Computed values

With DFT (PBEsol), we obtain for a zinc substitutional on gallium in AlGa2NAs2 [No. 119] (on 1 of 10 sublattice sites) a unit cell dimension c of 16.05 Å, a ⟨dNN⟩ (dopant site, 2-fold coordination) of 2.175 Å and a lattice volume change on a per-atom basis of -0.375 %.
With PBE+D3(BJ), we obtain for a sheet of Ga2SeS [P3m1] (1 layer) a cleavage energy of 0.30 J/m².
Calculations on the (11-20) facet of Al4CuRu [No. 166] (film thickness 4.1 Å) with SevenNet-l3i5 (machine-learned potential) yield a surface energy of 1.30 J/m².
With SevenNet-l3i5 (machine-learned potential), we obtain for a magnesium substitutional on aluminum (next to 4 N) in Al2Ga2N3As [No. 156] (on 1 of 8 sublattice sites) (remark: doubtful: it relaxed to a cell whose proportions differ from the given one's by over 8%) a substitution energy of 0.26 eV.
With PBE+D3, we obtain for an ultrathin sheet of In6Te2Se3S [No. 8] (number of layers: 2) (remark: doubtful) an ionization potential (IP) of 5.26 eV.
Calculations on SnSiC2 [No. 8] with SevenNet-l3i5 (machine-learned potential) yield a V/N of 13.0 Å3/atom.
Calculations on Ga5In2AlAs8 [No. 119] with DFT (PBE) (remark: doubtful: it includes the strain energy of another functional's geometry) yield a mixing enthalpy with respect to P-43m InGa3As4 and P-43m Al3InAs4 of 0.807 meV atom⁻¹.
With DFT (PBE), we obtain for RuAlSc2 [No. 123] an elastic-constant Debye temperature TD of 434.3 K.
With PET-OMAD-S (machine-learned potential), we obtain for CuPt-ordered Ga2AsSb [No. 160] a V/N of 25.6 Å3/atom.
With DFT (PBEsol), we obtain for Si5C3 [No. 8] a near-Fermi-level density of states (DOS, window half-width ≈ 0.2 eV) of 0.121 states/eV per atom.
Calculations on the (11-20) surface of SrAgAs [P63/mmc] (6.7 Å film) with DFT (LDA) yield a mean nearest-neighbour (NN) spacing of 2.712 Å, a film thickness t from the outermost nuclear positions of 4.750 Å and a min. internuclear distance of 2.498 Å.
With DFT (PBEsol), we obtain for the (100) facet of SnCuAg2 [No. 31] (film thickness 4.6 Å) a mean nearest-neighbour (NN) spacing of 2.736 Å, a film thickness t from the outermost nuclear positions of 2.484 Å and a min. internuclear distance of 2.713 Å.
Calculations on WHfO4 [No. 7] with DFT (PBE) (remark: doubtful: the cell and its end members may not have kept one structure) yield a mixing enthalpy with respect to P21/c HfO2 and P21/c WO2 of 63.70 meV atom⁻¹.
With DFT (r2SCAN), we obtain for In substituting for Sn in PbSnSSe [R3m] (1 in 7) (remark: doubtful) a substitution energy of -0.10 eV.
With SevenNet-0 (machine-learned potential), we obtain for Si6CSn2Ge3 [No. 8] a B0 of 68 GPa.
With DFT (PBEsol), we obtain for the (0001) facet of ecandrewsite (zinc metatitanate) (film thickness 9.2 Å) a calculated band gap of 3.14 eV. When bulk ZnTiO3 (R-3) is measured, the band gap is 3.06 eV.
With DFT (PBEsol), we obtain for AlInGa2Sb3As [Pm] an average distance between Sb and its 4 nearest neighbours of 2.694 Å and an average distance between As and its 4 nearest neighbours of 2.535 Å.
With WC, we obtain for the (111) facet of awaruite (FeNi3) (film thickness 8.2 Å) (remark: doubtful: it includes the strain energy of another functional's geometry) a surface energy of 2.35 J/m².
With PBEsol+D3(BJ), we obtain for the (11-20) surface of wurtzite GaP [P63mc] (7.8 Å film) a calculated band gap of 1.66 eV. Experiment gives GaP (wurtzite, P63mc) a band gap of 2.13 eV (nanostructure, 4 K).
With HSE06@PBE, we obtain for the (110) facet of ZrSSe [No. 74] (film thickness 10.7 Å) a calculated lowest direct bandgap of 1.591 eV.
With WC, we obtain for the (001) surface of rock-salt PbSe [Fm-3m] (12.4 Å film) an E_vac − E_CBM of 3.67 eV. As measured, PbSe (Fm-3m) has an electron affinity of 4.2 eV.
With WC, we obtain for SnFe3 [No. 194] a calculated band gap of 0.00 eV.
With DFT (PBEsol), we obtain for sodium cobalt oxide (NaCoO2) [No. 59] a V/N of 9.5 Å3/atom.
With DFT (PBE), we obtain for N substituting for S (site 2 of 3) in Cd2Zn2S3Se [P3m1] (1 in 12) a substitution energy of 3.49 eV.
Calculations on NbTaAl2O8 [No. 8] with vdW-DF-cx yield a calculated band gap of 3.13 eV.
With DFT (PBEsol), we obtain for the (11-20) facet of wurtzite indium arsenide [No. 186] (film thickness 8.6 Å) an E_vac − E_CBM of 4.04 eV. As measured, InAs (F-43m) has an electron affinity of 4.9 eV.
Calculations on a neutral missing germanium atom (site 1 of 3) in Ge3Si5 [No. 6] (germanium-rich, 32 atoms/cell) with DFT (PBE) (remark: doubtful) yield a defect formation energy of 3.11 eV.
With DFT (LDA), we obtain for a neutral Al vacancy in Sc2AlN3 [P-3m1] (24-atom cell, from the pure elements) (remark: doubtful: it includes the strain energy of another functional's geometry) a defect formation energy of 8.39 eV.
With DFT (PBE), we obtain for the (11-20) facet of AlNb [No. 187] (film thickness 10.3 Å) a mean nearest-neighbour (NN) spacing of 2.773 Å, a film thickness t from the outermost nuclear positions of 8.489 Å and a min. internuclear distance of 2.702 Å.
Calculations on a neutral W-on-Al antisite (next to 8 Al, 1 Ti and 3 W) in TiWAl6 [C2/m] (24-atom cell, from the pure elements) with DFT (PBEsol) yield a defect formation energy of 2.16 eV.
Calculations on zinc-blende InP [F-43m] with DFT (PBEsol) yield a longitudinal sound velocity vl (polycrystalline) of 4.825 km/s, an isotropic aggregate VS of 2.606 km/s and an elastic-constant Debye temperature TD of 294.8 K. Experimentally, it has a longitudinal speed of sound of 5.13 km/s (zincblende, 300 K), a transverse speed of sound of 3.1 km/s and a Debye temperature of 425 K (quoted as acoustic-phonon Debye temperature, approximate).
With DFT (PBEsol), we obtain for monoclinic YLiO2 [No. 14] a ΔHf of -3.01 eV per atom.